Q: What does MACE-MPA-0 (machine-learned potential) give for Ti2GaC (space group R3m, rhombohedral)?
A: The V/N is 13.7 Å^3/atom.

Q: What does PET-OMAD-S (machine-learned potential) give for Zr2Zn2GaAl (space group P-6m2) (remark: without LO-TO splitting)?
A: The highest phonon wavenumber at q = 0 (without LO–TO splitting) is 356 cm^-1.

Task: estimate the HSE06 hybrid DFT result for InGa2N3 (space group Imm2, orthorhombic).
Answer: calculated Eg^dir 1.895 eV

As measured, CuMnAs (tetragonal Cu2Sb type, P4/nmm) has an ordered moment of 3.6 μB (film, for Mn, 300 K, neutron diffraction).
Task: estimate the HSE12 result for CuMnAs (space group P4/nmm, tetragonal) (-2% biaxial strain in the (001) plane) (remark: not the ground state; doubtful: it relaxed to a cell whose proportions differ from the given one's by over 8%).
Answer: DOS near EF (about ±0.2 eV) 0.120 states/eV per atom, spin polarization P close to the Fermi level 0.17 %, largest atomic spin magnetic moment 4.590 Bohr magnetons, energy relative to the unstrained structure 5.401 meV per atom and ⟨σ∥⟩ (tension positive) -2.649 GPa

Task: estimate the HSE06 hybrid DFT result for Cu3Au-type PdCu3 (at 4.5 GPa).
Answer: lowest zone-centre optic mode frequency (negative when imaginary) 151.1 cm^-1

Q: What does vdW-DF give for IrRh (space group P4/mmm)?
A: The in-plane ρ0 × λ (⊥ c) is 3.711 10⁻¹⁶ Ω m² and the c-axis resistivity–mean free path product is 3.972 10⁻¹⁶ Ω m².

Q: What does DFT-LDA give for ordered Cd0.5Zn0.5S0.75Te0.25 (space group R3m, rhombohedral) (-2% biaxial strain in the (0001) plane)?
A: The V/N is 22.8 Å^3/atom.

Q: What does DFT (PBEsol) give for CdB2SiO6 (space group R-3) (remark: without LO-TO splitting)?
A: The highest phonon wavenumber at q = 0 (without LO–TO splitting) is 1246 cm^-1.

Task: estimate the r2SCAN meta-GGA result for SrMg4Ge3 (space group P4/mmm, tetragonal).
Answer: B0 54 GPa

Q: What does PET-OMAD-S (machine-learned potential) give for SrLaAgS3 (space group C2/m, monoclinic)?
A: The enthalpy of formation is -1.60 eV per atom.

Task: estimate the PBEsol+D3(BJ) result for Cd2Al2Se5 (space group P-3m1, trigonal).
Answer: B0 50 GPa

As measured, MgH2 (P42/mnm) at ambient pressure has a volume of 10.27 Å³/atom (diffraction).
Q: What does DFT (PBEsol) give for alpha-MgH2 (at 3 GPa)?
A: The V/N is 9.5 Å^3/atom.

Q: What does r²SCAN+D3(BJ) give for KHI2 (space group P63/mmc, hexagonal)?
A: The mean electronic dielectric constant ε∞ is 2.721, the n_avg (long-wavelength limit, mean over directions) is 1.649 and the birefringence (ne − no) is 0.386.

Task: estimate the DFT (PBEsol) result for Ti4PtZn (space group Cmmm).
Answer: B0 150 GPa

Task: estimate the PET-OMat-S (machine-learned potential) result for ordered Hg0.4Cd0.6S0.8Se0.2 (space group R3m, rhombohedral) (+1% biaxial strain in the (0001) plane).
Answer: lowest zone-centre optic mode frequency (negative when imaginary) 22.87 cm^-1

Task: estimate the RPA@r²SCAN result for Ta2PdSi2 (space group Immm).
Answer: enthalpy of formation -0.55 eV per atom